Calculated properties

According to DFT-PBEsol, the (100) surface plane of Zn2Co5Mn in I4/mmm (8.0 Å thick layer) has a calculated band gap of 0.00 eV.
At the DFT-PBEsol level, the (100) surface of Nb2Rh in I4/mcm (6.2 Å film) shows a calculated band gap of 0.00 eV.
At the DFT-HSE06 level, GaP in P42/mnm shows a calculated band gap of 1.87 eV. Measurements on GaP (phase not stated) find a band gap of 2.24 eV (indirect, fundamental absorption edge).
According to HSE06+D3, a 2D sheet of ordered GaTe0.5Se0.5 in P6_3mc (3 layers thick) has a calculated band gap of 1.42 eV. When GaTe0.5Se0.5 (alloy, monoclinic, C2/m) is measured, the band gap is 1.8 eV (nanostructure, photoluminescence).
At the B1WC level, CdSn5Te3Se3 in P1 (remark: doubtful: the cells may differ in a second way, such as a distortion that only some of them made, so their differences needn't come from the stated change) shows a calculated band gap of 0.86 eV.
According to DFT-HSE06, TiMg2SiN4 in Pmn2_1 has a calculated band gap of 4.07 eV.
According to r²SCAN+SOC, Pb8Au3AgCa4 in I-42m has a calculated band gap of 0.00 eV.
According to HISS, WZnO4 in P2_1/c has a calculated band gap of 2.59 eV.